Simulation summary

Formula; Space group; System; Functional; Volume [Å³ per atom]; measured
B1 calcium monotelluride; -; -; revPBE+D3(BJ); 30; volume 31.93 Å³/atom (diffraction)
CsCl-type YMg; -; -; DFT (PBE); 27; volume 27.65 Å³/atom (diffraction)
hcp yttrium; -; -; DFT (PBEsol); 31; volume 33.79 Å³/atom (diffraction)
rock-salt lanthanum monosulphide; -; under 1 GPa pressure; PET-OMAD-S (machine-learned potential); 24; LaS (Fm-3m) at ambient pressure: volume 25.08 Å³/atom (diffraction)
ordered Ga₀.₅Al₀.₅Sb; I-42d, tetragonal; -; DFT (PBEsol); 29; -
AuCu3-type LaPd₃; -; biaxial ε_∥ = -3.6%, (001) plane; DFT (PBEsol); 17; unstrained LaPd3 (Pm-3m): volume 18.85 Å³/atom (diffraction)
NaTlO₂; R-3m, rhombohedral; -; DFT (PBEsol); 13; -
LaB6; Pm-3m; -; r2SCAN meta-GGA; 10; volume 10.26 Å³/atom (diffraction)
LaBi (lanthanum monobismuthide); Fm-3m, cubic; -; DFT (PBEsol); 35; -
zinc-blende ZnS; F-43m, cubic; -; Stillinger-Weber (force field); 20; volume 19.84 Å³/atom (diffraction)
PbBr₂ (lead dibromide); Fm-3m, cubic; -; DFT (PBE); 34; PbBr2 (Pnma): volume 30.32 Å³/atom (diffraction)
NbMo₃; P4/mmm, tetragonal; -; DFT-LDA; 15; -
2H-stannic sulfide; P-3m1, trigonal; biaxial ε_∥ = -0.75%, (0001) plane; r²SCAN+rVV10; 23; -
L12 MgAg₃; -; biaxial ε_∥ = -0.8%, (001) plane; DFT (PBE); 18; unstrained MgAg3 (Pm-3m): volume 17.34 Å³/atom (diffraction)
RuOs₃Al₄; Im-3m, cubic; -; LAK; 14; -
hcp elemental ruthenium; P6₃/mmc, hexagonal; under 1.5 GPa pressure; EAM (force field); 14; Ru (P63/mmc) at ambient pressure: volume 13.57 Å³/atom (diffraction)